Crystal & Space group & System & Method & Remark & Result & lab value \\
\hline
Mg2CdHgSe4 & I-42m, no. 121 & - & r²SCAN & - & lattice constant a 6.072 Å; lattice constant c 12.01 Å; density 5.081 g/cm³; mean distance to the nearest neighbour 2.598 Å; mean distance from Mg to its 4 nearest neighbours 2.576 Å & - \\
LaZnSi & Pmmm, no. 47 & - & r²SCAN & - & lattice constant a 4.203 Å; lattice constant b 4.418 Å; lattice constant c 7.257 Å; density 5.727 g/cm³; mean distance to the nearest neighbour 2.692 Å & - \\
CdHg4SeTe4 & R3m, no. 160 & (11-20) plane strained biaxially by +4.5% & r²SCAN & - & lattice constant a 4.712 Å; lattice constant c 58.61 Å; density 6.943 g/cm³; mean distance to the nearest neighbour 2.829 Å; shortest distance from Hg to its first shell of neighbours 2.759 Å; longest distance from Hg to its first shell of neighbours 2.918 Å & - \\
full-Heusler NbRu2Ga & - & - & r²SCAN & - & lattice constant a 6.157 Å; density 10.38 g/cm³; mean distance to the nearest neighbour 2.666 Å; mean distance from Ga to its 8 nearest neighbours 2.666 Å & - \\
Ra2AuInO4 & P4/mmm, no. 123 & (110) plane strained biaxially by +1.5% & HSE & - & lattice constant a 4.227 Å; lattice constant c 8.694 Å; density 8.850 g/cm³; mean distance to the nearest neighbour 2.271 Å; shortest distance from In to its first shell of neighbours 2.114 Å; longest distance from In to its first shell of neighbours 2.335 Å & - \\
VCo3Al2 & P4/mmm, no. 123 & uniaxial [001] strain of +2.4% & GGA-PBEsol & - & lattice constant a 2.792 Å; lattice constant c 8.828 Å; density 6.800 g/cm³; mean distance to the nearest neighbour 2.450 Å; shortest distance from Co to its first shell of neighbours 2.449 Å; longest distance from Co to its first shell of neighbours 2.964 Å & - \\
Cd4Hg2STe5 & P3m1, no. 156 & (0001) plane strained biaxially by +1% & r²SCAN & - & lattice constant a 4.616 Å; lattice constant c 22.14 Å; density 6.182 g/cm³; mean distance to the nearest neighbour 2.774 Å; shortest distance from S to its first shell of neighbours 2.542 Å; longest distance from S to its first shell of neighbours 2.731 Å & - \\
Ba2Sr3Pd & Immm & - & r²SCAN & - & lattice constant a 4.502 Å; lattice constant b 6.046 Å; lattice constant c 22.52 Å; density 3.489 g/cm³; mean distance to the nearest neighbour 3.489 Å; shortest distance from Ba to its first shell of neighbours 4.400 Å & - \\
GeCu2O4 & C2/c & - & HSE & - & lattice constant a 7.863 Å; lattice constant b 7.865 Å; lattice constant c 9.913 Å; density 5.715 g/cm³; mean distance to the nearest neighbour 1.816 Å; shortest distance from Cu to its first shell of neighbours 1.939 Å & - \\
rutile-type tungsten(IV) oxide & - & - & r²SCAN & - & lattice constant a 4.966 Å; lattice constant c 2.673 Å; density 10.87 g/cm³; mean distance to the nearest neighbour 1.965 Å; shortest distance from W to its first shell of neighbours 1.965 Å; longest distance from W to its first shell of neighbours 2.044 Å & WO2 (δ, P21/c): density = 10.82 g/cm³ (theoretical (X-ray) density) \\
calcium wolframate (CaWO4) & P2/c, no. 13 & (100) plane strained biaxially by +0.8% & r²SCAN & - & lattice constant a 5.129 Å; lattice constant b 5.760 Å; lattice constant c 5.230 Å; density 6.203 g/cm³; mean distance to the nearest neighbour 1.908 Å; shortest distance from O to its first shell of neighbours 1.779 Å & unstrained CaWO4 (scheelite, I41/a): density = 6.06 g/cm³ (298 K) \\
Sc4Zr2In2ON & I4/mmm, no. 139 & - & GGA-PBEsol & - & lattice constant a 6.216 Å; lattice constant c 8.940 Å; density 5.979 g/cm³; mean distance to the nearest neighbour 2.377 Å & - \\
Tl2ZrCl4IBr & Cm, no. 8 & (001) plane strained biaxially by +4.5% & r²SCAN & - & lattice constant a 13.76 Å; lattice constant b 7.505 Å; lattice constant c 7.227 Å; density 4.648 g/cm³; mean distance to the nearest neighbour 2.734 Å; shortest distance from Cl to its first shell of neighbours 2.469 Å & - \\
SrCu2O3 & Cmmm & at 15 GPa & GGA-PBEsol & - & lattice constant a 3.826 Å; lattice constant b 11.28 Å; lattice constant c 3.166 Å; density 6.383 g/cm³; mean distance to the nearest neighbour 1.961 Å; longest distance from Cu to its first shell of neighbours 1.914 Å & SrCu2O3 (Cmmm): a = 3.93 Å (290 K, powder X-ray diffraction, on the paper's own axes) \\
C2H3AuClN & P21/m, no. 11 & - & r2SCAN+D3(BJ) & doubtful & lattice constant a 3.951 Å & - \\
YSc2InN4 & I4/mmm, no. 139 & - & r²SCAN & - & lattice constant a 4.673 Å; lattice constant c 9.267 Å; density 5.737 g/cm³; mean distance to the nearest neighbour 2.314 Å; shortest distance from Sc to its first shell of neighbours 2.317 Å; longest distance from Sc to its first shell of neighbours 2.337 Å & - \\
distrontium stannate (Sr2SnO4) & Cmce, no. 64 & at 2.5 GPa & HSE & - & lattice constant a 5.672 Å; lattice constant b 12.41 Å; lattice constant c 5.777 Å; density 5.847 g/cm³; mean distance to the nearest neighbour 2.138 Å; shortest distance from O to its first shell of neighbours 2.036 Å & - \\
LiMn3S4F2 & P-3m1 & - & r2SCAN+rVV10 & - & lattice constant a 3.395 Å; lattice constant c 15.84 Å; density 3.549 g/cm³; mean distance to the nearest neighbour 2.319 Å; shortest distance from S to its first shell of neighbours 2.347 Å; longest distance from S to its first shell of neighbours 2.577 Å & - \\
TiWN2 & Pmm2, no. 25 & - & r²SCAN & - & lattice constant a 2.790 Å; lattice constant b 2.863 Å; lattice constant c 4.949 Å; density 10.91 g/cm³; mean distance to the nearest neighbour 2.149 Å & - \\
tellurium(IV) oxide (TeO2) & Fdd2, no. 43 & - & HSE & doubtful: two programs disagree under PBEsol & lattice constant a 8.257 Å & - \\
AuPd2 & Fm-3m & - & r²SCAN & - & lattice constant a 6.115 Å; density 11.90 g/cm³; mean distance to the nearest neighbour 2.648 Å; mean distance from Pd to its 4 nearest neighbours 2.648 Å & - \\
AgZnInSe3 & P1, no. 1 & - & r²SCAN & - & lattice constant a 4.155 Å; lattice constant b 6.019 Å; lattice constant c 7.269 Å; density 5.550 g/cm³; mean distance to the nearest neighbour 2.500 Å; mean distance from Se to its 4 nearest neighbours 2.575 Å & - \\
BaZnGa2Al & I-4m2, no. 119 & uniaxial [001] strain of +2% & r²SCAN & - & lattice constant a 4.425 Å; lattice constant c 11.37 Å; density 5.507 g/cm³; mean distance to the nearest neighbour 2.812 Å; shortest distance from Al to its first shell of neighbours 2.662 Å; longest distance from Al to its first shell of neighbours 2.662 Å & - \\
YHfN2 & R-3m, no. 166 & - & r²SCAN & - & lattice constant a 3.297 Å; lattice constant c 16.41 Å; density 9.523 g/cm³; mean distance to the nearest neighbour 2.307 Å & - \\
CaPdRuSi2 & I-4m2, no. 119 & - & r²SCAN & - & lattice constant a 4.091 Å; lattice constant c 10.09 Å; density 5.972 g/cm³; mean distance to the nearest neighbour 2.553 Å & - \\
YAl3O6 & R3, no. 146 & uniaxial [0001] strain of +2.25% & r²SCAN & - & lattice constant a 5.003 Å; lattice constant c 13.48 Å; density 4.531 g/cm³; mean distance to the nearest neighbour 1.907 Å; shortest distance from Al to its first shell of neighbours 1.854 Å; longest distance from Al to its first shell of neighbours 2.004 Å & - \\
BaSrAu4Ag2Zn4 & C2/m, no. 12 & at 3 GPa & r²SCAN & - & lattice constant a 16.20 Å; lattice constant b 4.471 Å; lattice constant c 7.736 Å; density 10.05 g/cm³; mean distance to the nearest neighbour 2.743 Å; shortest distance from Au to its first shell of neighbours 2.573 Å & - \\
Mg2Ni & I4/mcm, no. 140 & - & r²SCAN & - & lattice constant a 6.176 Å; lattice constant c 5.287 Å; density 3.535 g/cm³; mean distance to the nearest neighbour 2.632 Å & Mg2Ni (Mg2Ni type, P6222): density = 3.46 g/cm³ \\
TaNb2Cr2Mo & Cmmm, no. 65 & - & r²SCAN & - & lattice constant a 3.170 Å; lattice constant b 4.560 Å; lattice constant c 12.80 Å; density 10.17 g/cm³; mean distance to the nearest neighbour 2.624 Å; shortest distance from Ta to its first shell of neighbours 2.600 Å & - \\
monoclinic barium bismuth oxide & C2/m, no. 12 & (001) plane strained biaxially by +1% & r²SCAN & - & lattice constant a 10.75 Å; lattice constant b 6.213 Å; lattice constant c 6.192 Å; density 7.816 g/cm³; mean distance to the nearest neighbour 2.263 Å; shortest distance from O to its first shell of neighbours 2.132 Å & BaBiO3 (monoclinic distorted perovskite, C2/m): a = 6.182, b = 6.136, c = 8.663 Å (ceramic, 300 K, X-ray powder diffraction, on the paper's own axes); unstrained BaBiO3 (orthorhombic): density = 7.88 g/cm³ \\
Mo4W & P-1 & - & r²SCAN & - & lattice constant a 3.157 Å; lattice constant b 5.225 Å; lattice constant c 5.229 Å; density 12.02 g/cm³; mean distance to the nearest neighbour 2.727 Å; mean distance from W to its 8 nearest neighbours 2.732 Å & - \\
Sr4PbSe5 & I4/m, no. 87 & - & r²SCAN & - & lattice constant a 9.901 Å; lattice constant c 6.249 Å; density 5.165 g/cm³; mean distance to the nearest neighbour 3.120 Å; mean distance from Se to its 6 nearest neighbours 3.129 Å & - \\